Calculated properties

| Formula | Space group | Case | expt. | Theory | Remark | Result |
|---|---|---|---|---|---|---|
| RbPCl3F | P1 | - | - | PBEsol | - | frequency of the lowest Γ-point optical mode (negative values denote imaginary frequencies) 37.61 1/cm; mean clamped-ion dielectric constant 2.661; directionally averaged long-wavelength refractive index 1.631 |
| tetragonal Ti3TaIn2 | P4/mmm, No. 123 | pressure: 10 GPa | - | SOGGA11 | - | frequency of the lowest Γ-point optical mode (negative values denote imaginary frequencies) 99.34 1/cm |
| tetragonal CuNbAl2 | P4/mmm, No. 123 | - | - | PBEsol | - | second-order elastic constant C13 96.03 GPa; second-order elastic constant C33 249.7 GPa; second-order elastic constant C44 101.2 GPa; Drude plasma energy ħω_p averaged over directions 4.725 eV; in-plane Drude plasma frequency 4.681 eV; intraband plasma energy for polarisation parallel to the c axis 4.812 eV |
| monoclinic Li3ClIBr | Cc, No. 9 | - | - | r²SCAN | - | density 2.824 g/cm3; average nearest-neighbor distance 2.468 Å; lattice parameter along the a axis 7.211 Å; b-axis lattice constant 12.59 Å; unit-cell parameter c 7.205 Å; lattice parameter β (conventional cell) 108.9 ° |
| NaBaAgHfSe4 | I-4 | - | - | HISS | - | average volume per atom 29.3 Å³ per atom |
| rhombohedral SrMgZn2 | R-3m, No. 166 | - | - | MACE-MPA-0 (machine-learned potential) | - | average volume per atom 26.0 Å³ per atom |
| CaThBr6 | C2/m | - | - | HSE06+D3(BJ) | - | theoretical direct gap Eg,dir 4.949 eV |
| orthorhombic Ba2Au2Zn | Immm, No. 71 | - | - | HSE03 | - | DOS within ~0.2 eV of EF 0.413 states/eV per atom |
| tetragonal MoPtAl2 | P4/mmm, No. 123 | in the unit cell of MoCuAl2 | - | MS2 | - | DOS within ~0.2 eV of EF 0.665 states/eV per atom; average electron speed at the Fermi level 3.034 10⁵ m/s |
| orthorhombic TeO2 (tellurium dioxide) | Fdd2, No. 43 | - | TeO2 (P41212): highest zone-centre phonon = 786 cm⁻¹ (at 85 K, by Raman scattering, on a single crystal) | r²SCAN | without LO-TO splitting | maximum zone-center phonon frequency (no LO-TO splitting) 762 1/cm |
| K2AuF | R-3m | - | - | vdW-DF2 | without LO-TO splitting | maximum zone-center phonon frequency (no LO-TO splitting) 178 1/cm |
| tetragonal YTi2Al4 | I4/mmm, No. 139 | - | - | MACE-MPA-0 (machine-learned potential) | - | frequency of the lowest Γ-point optical mode (negative values denote imaginary frequencies) 111.4 1/cm |